DFT results

| Formula | Symmetry | Case | Functional | Average volume per atom [A^3/atom] | experiment |
|---|---|---|---|---|---|
| lead cadmium sulfide Pb₃CdS₄ | P4̄3m, cubic | - | PET-OMat-S (machine-learned potential) | 34 | - |
| Cd5ZnSTe5 | Pmm2 | - | PBEsol | 31 | - |
| Ta-Al-W compound Ta₄AlW₅ | P4/mmm, tetragonal | -1.2% biaxial strain in the (100) plane | MACE-MPA-0 (machine-learned potential) | 16 | - |
| NbW7 | P4/mmm | - | HISS+SOC | 16 | - |
| PtCoNi | P3m1 | - | PBEsol | 12 | - |
| Au₂ZnSiS₃Se | Cm, monoclinic | - | r2SCAN | 22 | - |
| La-Ru-Ag compound La₄RuAg₂ | C2/m, monoclinic | at 6 GPa | r²SCAN+SOC | 24 | - |
| anatase-type SnO₂ | - | - | HSE06 | 14 | SnO2 (P42/mnm): volume = 11.92 Å³/atom (diffraction) |
| manganese platinum sulfide MnPtS₂ | R3̄m, rhombohedral | spins alternating (11-20) planes | PBEsol | 15 | - |
| CoPd4Ni2Cu | P4mm | - | EAM (force field) | 13 | - |
| AgCuHgGeTe₄ | I4̄, tetragonal | +1.6% uniaxial strain along [110] | optPBE-vdW | 32 | - |
| Cu-Co-Sn compound Cu₂CoSn | F4̄3m, cubic | - | SevenNet-0 (machine-learned potential) | 14 | - |
| PbGe₅Se₈ | C2/m, monoclinic | - | rVV10 | 25 | - |
| NpCl3 | P63/m | +1% uniaxial strain along [0001] | MS0 | 25 | unstrained NpCl3 (P63/m): volume = 25.36 Å³/atom (diffraction) |
| Ag₄TeSe₅ | I4/m, tetragonal | - | MACE-MPA-0 (machine-learned potential) | 22 | - |
| Hf3NiO | Cmcm | - | r2SCAN | 15 | - |
| Yb2Sc2O | P4/mmm | at 8 GPa | r²SCAN-L | 19 | - |
| titanium vanadium nitride TiVN₂ | C2/m, monoclinic | +1.5% uniaxial strain along [001] | GFN1-xTB (tight binding) | 8 | - |
| Pb₂GeBr₆ | R3̄m, rhombohedral | - | rVV10 | 34 | - |
| Li₂CdSiS₂Se₂ | Pm, monoclinic | - | BEEF-vdW | 23 | - |
| Rb2SrCdSb2 | P-4m2 | - | MS2 | 39 | - |
| strontium palladium chloride SrPdCl₆ | R3̄, rhombohedral | - | LDA | 23 | - |
| Cd₅S₄Se | I4/m, tetragonal | - | PBEsol | 20 | - |
| Y-Ag-Ga compound YAgGa | C2/m, monoclinic | - | r2SCAN | 21 | - |